Simulation summary

Calculations on RhPd4Zn5 in P4/mmm with DFT-r2SCAN yield a DOS within ~0.2 eV of E_F of 0.256 states/eV per atom.
Calculations on a (101̄0)-oriented RhTeS₂ surface in R3̄m (10.2 Å thick layer) with DFT-HSE06 yield a DOS within ~0.2 eV of E_F of 0.190 states/eV per atom.
Calculations on a (100)-oriented Ta₄NbGe₃ surface in I4/mcm (10.1 Å thick layer) with DFT-HSE06 yield a DOS within ~0.2 eV of E_F of 0.556 states/eV per atom.
Calculations on a (101̄0)-oriented AuCu₃Sn₄ surface in P3̄m1 (7.2 Å thick layer) with DFT-PBEsol (remark: doubtful) yield a DOS within ~0.2 eV of E_F of 0.527 states/eV per atom.
With WC, we obtain for TiTa in P4/mmm a DOS within ~0.2 eV of E_F of 1.767 states/eV per atom.
With DFT-PBEsol, we obtain for a (110)-oriented Sc₂RuCo surface in P4/mmm (11.1 Å thick layer) (remark: doubtful) a DOS within ~0.2 eV of E_F of 0.869 states/eV per atom.
Calculations on a (101̄0)-oriented Ti₂CSb surface in P6₃/mmc (11.1 Å thick layer) with DFT-r2SCAN yield a DOS within ~0.2 eV of E_F of 0.782 states/eV per atom.
With r2SCAN+SOC, we obtain for a (010)-oriented surface of iridium monosilicide (IrSi) in P2₁/c (11.4 Å thick layer) a DOS within ~0.2 eV of E_F of 0.302 states/eV per atom.
Calculations on the (110) surface of Zr2MnRh in P4/mmm (4.5 Å film) with HISS (remark: doubtful: a missing or small moment may come from starting with too little spin, or none) yield a DOS within ~0.2 eV of E_F of 0.585 states/eV per atom.
With WC, we obtain for a slab model of the (001) surface of VCuAl (around 8 angstroms thick, outermost copper swapped out for gold) a DOS within ~0.2 eV of E_F of 0.700 states/eV per atom.
With SG4, we obtain for a (112̄0)-oriented NiAgCu₄Al₂ surface in R3m (6.2 Å thick layer) a DOS within ~0.2 eV of E_F of 0.421 states/eV per atom.
Experiment gives BaEr2NiO5 (Immm) an ordered moment of 7.9 μB (for Er, 4 K, neutron powder diffraction). With DFT-PBEsol, we obtain for BaEr2NiO5 in Immm a DOS within ~0.2 eV of E_F of 0.944 states/eV per atom, a spin polarization ratio near the Fermi energy of -91.65 % and a maximum local spin moment of 2.756 Bohr magnetons.